formula	space group	system	functional	remark	result	experiment
MnCd3O4	P4/mmm	-	WC	-	density of states within about 0.4 eV of the Fermi energy 0.069 states/eV per atom; maximum atom-resolved spin moment 4.472 μB	-
Ta3Ir2Co6Al	Cm	at 6 GPa	PBEsol	-	density of states within about 0.4 eV of the Fermi energy 1.087 states/eV per atom	-
CuFe2S4	Fd-3m	at 1.5 GPa	PBEsol	-	density of states within about 0.4 eV of the Fermi energy 0.937 states/eV per atom; spin polarisation in the vicinity of the Fermi level -52.96 %	-
SbB5N6	P-6m2	-	LDA	-	density of states within about 0.4 eV of the Fermi energy 0.145 states/eV per atom	-
lanthanum sesquicarbide	I-43d	-1.6% biaxial strain in the (001) plane	r2SCAN	-	density of states within about 0.4 eV of the Fermi energy 0.622 states/eV per atom	-
NaVO2	C2/m	+1.6% biaxial strain in the (100) plane	r²SCAN+rVV10	-	density of states within about 0.4 eV of the Fermi energy 0.433 states/eV per atom; maximum atom-resolved spin moment 1.747 μB; E(ε) − E(0) 4.678 meV atom⁻¹; avg. in-plane stress (+ = tension) 4.265 GPa	unstrained NaVO2 (C2/m): ordered moment = 0.98 μB (powder, for V)
CoRu2O4	Fd-3m	-	WC	doubtful	density of states within about 0.4 eV of the Fermi energy 1.341 states/eV per atom	-
SnSi7C4Ge4	P3m1	-1.6% biaxial strain in the (0001) plane	PBEsol	-	density of states within about 0.4 eV of the Fermi energy 0.184 states/eV per atom; E(ε) − E(0) 4.342 meV atom⁻¹; avg. in-plane stress (+ = tension) -2.506 GPa	-
RuCo2NiSi8	P4/mmm	at 6 GPa	PBE	-	density of states within about 0.4 eV of the Fermi energy 0.342 states/eV per atom	-
CrFe4B2Si	I4/mcm	at 5 GPa	r2SCAN	-	density of states within about 0.4 eV of the Fermi energy 0.615 states/eV per atom; spin polarisation in the vicinity of the Fermi level -8.62 %; maximum atom-resolved spin moment 1.955 μB	-
Ni9Sn2Sb	I4/mmm	-	PBEsol	doubtful: the average over energy may be far from the value at the Fermi level itself, and can even change the other way	density of states within about 0.4 eV of the Fermi energy 0.874 states/eV per atom	-
ordered Zr0.25Ti0.75Si	P2_1/m	+2.25% uniaxial strain along [010]	TPSS	doubtful: the average over energy may be far from the value at the Fermi level itself, and can even change the other way	density of states within about 0.4 eV of the Fermi energy 0.386 states/eV per atom	-